Task: estimate the DFT-PBE result for a (112̄0)-oriented surface of silver chromium selenide AgCrSe₂ in R3m (thickness t = 5.6 Å).
Answer: E_surf 0.47 J/m²

Task: estimate the PBE+D3(BJ) result for Bi4Se5Te in C2/m.
Answer: average volume per atom 29.0 Å³ per atom

Q: What does PBE+D3(BJ) give for the yttrium lutetium chloride YLuCl₆ in C2?
A: The average volume per atom is 29.5 Å³ per atom.

Q: What does DFT-PBEsol give for a (112̄0)-oriented surface of CoAgCu₂ intermetallic in P6̄m2 (thickness t = 5.2 Å) (remark: doubtful)?
A: The spin polarization near the Fermi level is -45.67 %.

Task: estimate the DFT-PBEsol result for the lead chromium oxide PbCrO₄ in Cmmm.
Answer: density of states within about 0.2 eV of the Fermi energy 0.414 states/eV per atom, spin polarization near the Fermi level 97.04 % and largest on-site spin moment 1.672 μ_B

Task: estimate the GFN1-xTB (tight binding) result for P replacing Se (site 4 of 8) in niobium tungsten molybdenum selenide NbW₂MoSe₈ in P3m1 (1 in every 24 substituted).
Answer: density of states within about 0.4 eV of the Fermi energy 0.401 states/eV per atom

Experimentally, In (I4/mmm) has a volume of 26.02 Å³/atom (diffraction).
Task: estimate the DFT-PBE result for face-centered tetragonal In.
Answer: average volume per atom 27.5 Å³ per atom

Task: estimate the DFT-PBE result for the indium aluminum gallium nitride In₂Al₃GaN₆ in P1.
Answer: calculated band-gap energy 2.02 eV

Q: What does DFT-PBE give for As replacing Ge (site 2 of 5) in Sn₃Si₂Ge₅ in R3m (doped with 20% arsenic) (remark: doubtful)?
A: The density of states within about 0.4 eV of the Fermi energy is 0.162 states/eV per atom.

Task: estimate the HSE06@PBE result for a (010)-oriented surface of magnesium zinc oxide MgZnO₂ in Cm (thickness t = 6.6 Å).
Answer: CBM depth below vacuum 3.40 eV

Task: estimate the PBE+D3(BJ) result for the (11-20) surface of SnGe in P63mc (8.6 Å film, hydrogen-capped).
Answer: VBM depth below vacuum 4.69 eV

Task: estimate the PET-OMat-S (machine-learned potential) result for Br replacing Te (3-fold site) in aluminum bismuth telluride Al₂Bi₂Te₃ in R3̄m (1 in every 12 substituted).
Answer: ΔE_sub -0.62 eV

Q: What does DFT-PBE give for a film, in (100) orientation, of gallium aluminum arsenide GaAl₂As₃ (slab thickness ca. 8 Å, Miller indices {110} in the underlying cubic lattice, Sb substitution at the outermost As positions)?
A: The calculated band-gap energy is 0.59 eV.

Q: What does HSE06@PBE give for a (100)-oriented surface of HfSiO₄ in Pmn2₁ (thickness t = 8.9 Å)?
A: The VBM depth below vacuum is 7.04 eV.

In experiments on YTaO4 (C2/c), the formation enthalpy is -2067 kJ/mol (powder, 298 K, oxide melt solution calorimetry).
Q: What does revTPSS give for M-YTaO₄ in C2/c (remark: doubtful: it includes the strain energy of another functional's geometry)?
A: The E_form is -3.26 eV atom⁻¹.

Q: What does DFT-PBE give for a (010)-oriented surface of Al₆P₂As₃Sb in Cm (thickness t = 12.1 Å)?
A: The E_surf is 0.64 J/m².

Q: What does PET-OMat-S (machine-learned potential) give for Zr substituting for Th in ThCr2Si2 in I4/mmm (1 in 5)?
A: The ΔE_sub is 0.45 eV.

Task: estimate the DFT-PBE result for a neutral Se-on-Te antisite defect (6-fold site) in a sheet of Sc₂SeTe₂ (35-site supercell) (remark: doubtful).
Answer: VBM depth below vacuum 5.48 eV

Q: What does DFT-PBE give for In2GaPAs2 in Imm2 (remark: doubtful)?
A: The elastic Debye temperature θ_D is 275.5 K.

Task: estimate the DFT-PBEsol result for a neutral vacant Sc site in rocksalt ScAs (32-atom supercell, Sc-rich conditions).
Answer: E_form 5.36 eV

Q: What does DFT (LDA) give for a neutral Te self-interstitial in lead cadmium telluride Pb₃CdTe₄ in R3̄m (32 atoms per supercell, pure elements as reference) (remark: doubtful: it includes the strain energy of another functional's geometry)?
A: The E_form is 2.03 eV.

Q: What does PW91 give for FePt₂Ni intermetallic in P4/mmm?
A: The density of states within about 0.4 eV of the Fermi energy is 0.918 states/eV per atom, the spin polarization near the Fermi level is -47.14 % and the largest on-site spin moment is 3.212 μ_B.

Task: estimate the DFT-PBE result for a neutral K interstitial in K2MnPI in Ima2 (30-atom cell) (remark: not the ground state).
Answer: total magnetization of the cell 29 μ_B and largest on-site spin moment 3.957 μ_B

Task: estimate the DFT-PBEsol result for Cd2InGa3O8 in R-3m.
Answer: Hill shear modulus 53.99 GPa, Hill Young's modulus E_H 145.6 GPa, c11 235.8 GPa, c12 114.0 GPa, c13 113.0 GPa and c33 301.8 GPa